When Sc2SiO5 (I41/amd, tetragonal) is calculated with PET-MAD-S 1.6 (machine-learned potential), the V/N is 12.4 Å3/atom.

When pyrite-type MgO2 (-1% equibiaxial strain in (001)) is calculated with r2SCAN, the V/N is 9.3 Å3/atom.

We ran PET-MAD-S 1.6 (machine-learned potential) on the magnesium beryllium nitride Mg2BeN2 (I4/mmm, tetragonal) and found that its V/N is 10.6 Å3/atom.

When ordered Sr0.5Ca0.5Te (P4/mmm, tetragonal) is calculated with PET-OMat-S (machine-learned potential), the V/N is 35.5 Å3/atom.

We ran r2SCAN on rutile-type ZrO2 and found that its V/N is 12.9 Å3/atom. In the lab, ZrO2 (P21/c) shows a volume of 11.88 Å³/atom (diffraction).

When the calcium gold phosphide CaAuP (P63/mmc, hexagonal) is calculated with PET-OMAD-S (machine-learned potential), the V/N is 20.2 Å3/atom. In the lab, it shows a volume of 20.47 Å³/atom (diffraction).

When ordered Cd0.25Zn0.25Hg0.5Se0.25Te0.75 (Cm, monoclinic) is calculated with N12, the V/N is 31.8 Å3/atom.

We ran SCAN+rVV10 on ordered In0.25Al0.75P (P-4m2, tetragonal) and found that its V/N is 21.5 Å3/atom.

We ran LDA on CsLuCdBr6 (P312) and found that its V/N is 36.5 Å3/atom.

When ZrTa2Ge2Si4 (C222) is calculated with r2SCAN+SOC, the V/N is 15.6 Å3/atom.

We ran PET-MAD-S 1.6+D3(BJ) (machine-learned potential) on alpha-As2Te3 (-2% equibiaxial strain in (001)) and found that its V/N is 28.6 Å3/atom. Experimentally, unstrained As2Te3 (C2/m) has a volume of 28.35 Å³/atom (300 K, diffraction).

We ran PBEsol on the Li-Ir-In compound Li2IrIn (F-43m, cubic) and found that its V/N is 15.1 Å3/atom. Measurements on Li2IrIn (Fm-3m) find a volume of 17.01 Å³/atom (diffraction).

We ran r2SCAN on the Ni-Ag-Zn compound NiAg2Zn3 (P4/mmm, tetragonal) and found that its V/N is 14.2 Å3/atom.

When SnAg4In3 (P-6m2) is calculated with HSE06, the V/N is 21.7 Å3/atom.

When ordered Zr0.5Ti0.5 (P4/mmm, tetragonal) is calculated with EAM (force field), the V/N is 20.3 Å3/atom.

When the zirconium lead oxide ZrPbO4 (I41md, tetragonal) is calculated with MS1, the V/N is 13.7 Å3/atom.

We ran SevenNet-0 (machine-learned potential) on NaRbSeO4 (I-4) and found that its V/N is 22.6 Å3/atom.

We ran PBEsol on the indium telluride InTe (Immm, orthorhombic) and found that its V/N is 28.9 Å3/atom. In the lab, InTe (Fm-3m) shows a volume of 29.22 Å³/atom (diffraction).

When the Ti-Co-In compound Ti3Co2In3 (P-62m, hexagonal) is calculated with HSE06, the V/N is 16.2 Å3/atom.

When CdPb2SeTe2 (I-4m2, tetragonal) is calculated with PBEsol, the V/N is 39.7 Å3/atom.

When the calcium silver zinc silicide CaAgZnSi2 (I-4m2, tetragonal) is calculated with HISS, the V/N is 18.5 Å3/atom.

We ran PET-OMAD-S (machine-learned potential) on the tin silicide SnSi2 (I-4m2, tetragonal) and found that its V/N is 24.4 Å3/atom.

When TaNbCo3Cu (R3m) (-1.5% biaxial strain in the (0001) plane) is calculated with r2SCAN, the V/N is 12.4 Å3/atom.

We ran optB86b-vdW on the hafnium molybdenum titanium nitride HfMoTi2N4 (Pmm2, orthorhombic) and found that its V/N is 10.1 Å3/atom.

When Hg7S3Te4 (Imm2, orthorhombic) is calculated with PBEsol, the V/N is 30.2 Å3/atom.

We ran PBEsol on NbSe (P-6m2) and found that its V/N is 17.3 Å3/atom.

We ran HSE06 on wolframite-type MgWO4 (P2/c) (+1% biaxial strain in the (001) plane) and found that its V/N is 11.1 Å3/atom. Measurements on unstrained MgWO4 (P2/c) find a volume of 11.00 Å³/atom (diffraction).

We ran vdW-DF2 on orthorhombic PtGe (+1.5% equibiaxial strain in (100)) and found that its V/N is 19.4 Å3/atom. In experiments on unstrained PtGe (Pnma), the volume is 16.14 Å³/atom (diffraction).

We ran HSE06 on Al2InGa2As5 (Cm) (+2.4% biaxial strain in the (010) plane) and found that its V/N is 24.8 Å3/atom.

We ran r2SCAN on the lithium vanadium fluoride LiVF6 (C2/m, monoclinic) (uniaxially strained by -2.4% along [001]) and found that its V/N is 12.4 Å3/atom.

When the yttrium cobalt boride YCo3B2 (P6/mmm, hexagonal) (15 GPa) is calculated with HSEsol, the V/N is 9.7 Å3/atom. Measurements on YCo3B2 (P6/mmm) at ambient pressure find a volume of 11.01 Å³/atom (diffraction).

We ran LDA on ordered LiHgP0.5Sb0.5 (R3m, rhombohedral) and found that its V/N is 20.8 Å3/atom.